DFT results

Al3Ni2Y (space group #191) (-4.5% biaxial strain in the (11-20) plane, other dimensions held) was studied in PBEsol (remark: doubtful: the average over energy may be far from the value at the Fermi level itself, and can even change the other way), where its DOS near EF (about ±0.4 eV) equals 0.458 states/eV per atom. TlScS2 (space group #194) (-1% biaxial strain in the (10-10) plane) was studied in r2SCAN, where its calculated energy gap equals 1.18 eV. Experimentally, unstrained TlScS2 (P63/mmc) has a band gap of 1.51 eV (optical). GaInSe3 (space group #12) was studied in PBEsol, where its theoretical density equals 5.133 g/cc, its average nearest-neighbour interatomic distance equals 2.493 Å, its unit-cell edge length a equals 14.28 Å, its lattice constant b equals 3.815 Å, its c-axis lattice parameter equals 12.15 Å and its conventional unit-cell parameter β equals 124.5 deg. rock-salt HfN (space group Fm-3m) was studied in PBE+rVV10L, where its DOS near EF (about ±0.2 eV) equals 0.309 states/eV per atom and its average electron speed at the Fermi level equals 10.71 10⁵ m/s. MnTlCs2Cl6 (space group #225) was studied in PBEsol, where its DOS near EF (about ±0.2 eV) equals 0.220 states/eV per atom and its spin polarization ratio near the Fermi energy equals 100 %. Bi2Mg2Ca (space group #164) was studied in r2SCAN (remark: doubtful), where its effective mass of electrons equals 0.30 m0. PtRu5NbTa (space group #25) was studied in PBE, where its volume equals 14.9 Å^3/atom. ordered Ge0.5Si0.5O2 (space group #65) (+2% biaxial strain in the (001) plane, other dimensions held) was studied in PBEsol, where its effective mass of electrons equals 0.32 m0. Within rev-vdW-DF2, Ti2CTe2 (space group #139) (on the lattice of Hf2CTe2) is found to have a DOS near EF (about ±0.2 eV) of 0.961 states/eV per atom, a spin polarization ratio near the Fermi energy of 23.76 % and a max. atomic spin moment ms of 0.098 μB. CaH2O2 (space group P-3m1) (+0.75% biaxial strain in the (0001) plane) was studied in PBE+D3(BJ) (remark: without LO-TO splitting), where its highest Γ-point phonon frequency equals 3718 cm⁻¹. As measured, unstrained CaH2O2 (brucite type, P-3m1) has a highest zone-centre phonon of 3645 cm⁻¹ (powder, infrared spectroscopy). Within LDA, TaRuPb2O6 (space group #123) (+1% uniaxial strain along [001]) is found to have a DOS near EF (about ±0.2 eV) of 0.361 states/eV per atom, a spin polarization ratio near the Fermi energy of -22.36 % and a max. atomic spin moment ms of 0.573 μB. Within PBE, Ba2SbTaO6 (space group #123) is found to have a volume of 15.5 Å^3/atom. ordered In0.5Al0.5N (space group #156) (+0.5% uniaxial strain along [0001]) was studied in PBEsol, where its min. optical phonon freq. at Γ (imag. as negative) equals 142.4 cm⁻¹. ZnCd2SeTe2 (space group #44) was studied in r2SCAN, where its hole effective mass (harmonic mean over directions) equals 0.230 m0. NbTaCN (space group #123) (+1.5% uniaxial strain along [001]) was studied in PBE, where its volume equals 11.1 Å^3/atom. AgCuN (space group P-6m2) was studied in PBEsol (remark: without LO-TO splitting), where its highest Γ-point phonon frequency equals 544 cm⁻¹. Co7ZrSi8 (space group #47) was studied in PBEsol, where its DOS near EF (about ±0.4 eV) equals 0.575 states/eV per atom, its spin polarization ratio near the Fermi energy equals -3.44 % and its max. atomic spin moment ms equals 0.382 μB. Within PBE, L10 GaTi (+2.4% uniaxial strain along [001]) is found to have a mean strain normal to the load axis of -0.759 %. TaPb2ScO6 (space group #25) was studied in PBE (remark: doubtful), where its hole effective mass (harmonic mean over directions) equals 0.577 m0. Within PBEsol, AlGa2P3 (space group #44) is found to have a theoretical density of 3.547 g/cc, an average nearest-neighbour interatomic distance of 2.357 Å, a unit-cell edge length a of 3.856 Å, a lattice constant b of 11.56 Å, a c-axis lattice parameter of 5.446 Å and an average nearest-neighbor distance at the 4-coordinate P site of 2.360 Å. Within PBE, K5Sr2As3 (space group I4/mmm) is found to have a unit-cell edge length a of 5.470 Å, a c-axis lattice parameter of 24.66 Å, a theoretical density of 2.681 g/cc and an average nearest-neighbour interatomic distance of 3.397 Å. Within SevenNet-0+D3(BJ) (machine-learned potential), Y2GeSiO7 (space group #8) is found to have a ΔEf of -3.01 eV/atom. Within vdW-DF-cx, SrAg4BaO4 (space group C2) (remark: doubtful: it includes the strain energy of another functional's geometry) is found to have a ΔEf of -1.21 eV/atom. Mn3CdLi2O8 (space group #166) was studied in r2SCAN (remark: doubtful: it includes the strain energy of another functional's geometry), where its ΔEf equals -2.00 eV/atom.